Q: What does rigid-ion Morse (force field) give for TiZr2O6 (Immm) (at 3 GPa)?
A: The mean atomic volume is 10.6 A^3/atom.

Task: estimate the PBE result for Ni3Fe (C2/m).
Answer: mean atomic volume 11.1 A^3/atom
Measurements on Ni3Fe (Pm-3m) find a volume of 11.14 Å³/atom (diffraction).

Q: What does PBE give for CsCl-type AlSc?
A: The mean atomic volume is 19.3 A^3/atom.

Task: estimate the CHGNet 0.3.0 (machine-learned potential) result for NbTa5C6 (Pmmm, no. 47) ((001) plane strained biaxially by +3%).
Answer: mean atomic volume 11.5 A^3/atom

Task: estimate the PBE result for AlTlPAs (R3m, no. 160).
Answer: mean atomic volume 25.7 A^3/atom

Task: estimate the SevenNet-l3i5 (machine-learned potential) result for TiLuSi2O7 (C2/c, no. 15).
Answer: bulk modulus B0 152 GPa

Task: estimate the r2SCAN+rVV10 result for ordered MgSn0.5Ge0.5O3 (R3, no. 146) (remark: doubtful: it includes the strain energy of another functional's geometry).
Answer: formation enthalpy -2.43 eV/atom

Q: What does PBE0@PBE give for ordered In0.25Al0.75N (Cm, no. 8)?
A: The theoretical electronic band gap is 3.97 eV.

Task: estimate the r2SCAN result for MoHfC (P3m1, no. 156).
Answer: density of states within about 0.2 eV of the Fermi energy 0.493 states/eV per atom and average band velocity magnitude at EF 2.184 10⁵ m/s

Task: estimate the LDA result for nitratine (NaNO3) (R-3c, no. 167) ([0001], [11-20] shear strain component = +1.5%).
Answer: electron effective mass m* 2.27 mₑ

Q: What does SevenNet-l3i5 (machine-learned potential) give for TaScO4 (Cmc21, no. 36) (remark: without LO-TO splitting)?
A: The highest optical phonon frequency at Γ is 957 1/cm.

Q: What does SevenNet-0 (machine-learned potential) give for YSc2InN4 (P4/mmm) (remark: without LO-TO splitting)?
A: The highest optical phonon frequency at Γ is 477 1/cm.